Compound  Symmetry  Case  Functional  Volume [Å³/atom]  expt.
Sc2AlN3  I4/mmm  -  PBEsol  10.3  -
alpha-Pt2Si  -  -  vdW-DF-C09  15.6  volume 15.49 Å³/atom (diffraction)
L12 Ag3Au  Pm-3m  -  r²SCAN+D3(BJ)  16.9  -
cubic Li3Sb  No. 225  -0.75% [111] uniaxial strain  PBEsol+D3(BJ)  15.8  unstrained Li3Sb (Fm-3m): volume 17.75 Å³/atom (diffraction)
rutile-type OsO2  -  -  PBE  10.8  volume 10.75 Å³/atom (diffraction)
marcasite-type FeSe2  No. 58  -  PET-OMAD-S (machine-learned potential)  15.9  volume 16.61 Å³/atom (diffraction)
zinc-blende CdTe  F-43m  -  PBE  35.9  volume 34.01 Å³/atom (diffraction)
D022 VAl3  I4/mmm  -2.4% uniaxial strain along [110]  PBEsol  14.1  -
Nowotny–Juza LiCdAs  -  -  PET-OMAD-S (machine-learned potential)  20.2  -
hexagonal TiMoCu2  No. 187  -  SevenNet-0 (machine-learned potential)  14.1  -
NiAs-type AuSn  -  under biaxial strain of +2% in the (11-20) plane  PBEsol  22.8  unstrained AuSn (P63/mmc): volume 22.35 Å³/atom (diffraction)
α-Ti  -  -  PBE  17.4  volume 17.66 Å³/atom (diffraction)
alpha-MgH2  P42/mnm  -  AM05  10.2  volume 10.27 Å³/atom (diffraction)
trigonal ScYAlN3  No. 156  -  PBEsol  11.2  -
wurtzite CdS  P63mc  -  PBEsol  24.8  volume 25.12 Å³/atom (diffraction)
WRu2Al  Fm-3m  -  MACE-MPA-0 (machine-learned potential)  14.2  -
rock-salt BaO  -  -  LDA  20.3  -
tetragonal ordered Sc0.5In0.5N  No. 115  -  PET-OMAD-S (machine-learned potential)  14.8  -
cubic CsAu  No. 221  -3.6% [001] uniaxial strain  PBEsol  35.8  unstrained CsAu (Pm-3m): volume 38.60 Å³/atom (293 K, diffraction)
RuO2  P42/mnm  -  PBE  10.6  volume 10.46 Å³/atom (diffraction)
cubic MgAgSb  No. 216  6 GPa  PET-OMAD-S (machine-learned potential)  20.8  MgAgSb (I-4c2) at ambient pressure: volume 22.27 Å³/atom (diffraction)
zinc-blende ZnSe  F-43m  +1% biaxial strain in the (111) plane  AM05  22.9  unstrained ZnSe (F-43m): volume 22.55 Å³/atom (diffraction)
tetragonal NiCu2Hg  No. 123  -  LDA  12.7  -
cubic perovskite CsCdBr3  -  -  PBE+D3(BJ)  34.1  volume 30.28 Å³/atom (diffraction)
trigonal MgZnSSe  No. 156  under biaxial strain of -1% in the (0001) plane  PBEsol  22.1  -
hexagonal Lu  No. 194  -  PBE  29.1  volume 29.50 Å³/atom (diffraction)
2H-SiC  P63mc  +1% biaxial strain in the (0001) plane  PBEsol  10.5  unstrained SiC (P63mc): volume 10.34 Å³/atom (diffraction)
vacancy-ordered double perovskite Cs2SnCl6  No. 225  -  PET-OMAD-S (machine-learned potential)  30.8  volume 30.77 Å³/atom (diffraction)
tetragonal LaNi2Si2  No. 139  -  PBE  16.5  -
tetragonal YRu2P2  No. 139  -  PET-OMAD-S (machine-learned potential)  15.2  -
CoAgAl3  P3m1  -  EAM (force field)  16.9  -
rhombohedral TlLuS2  No. 166  -  PBEsol  24.0  -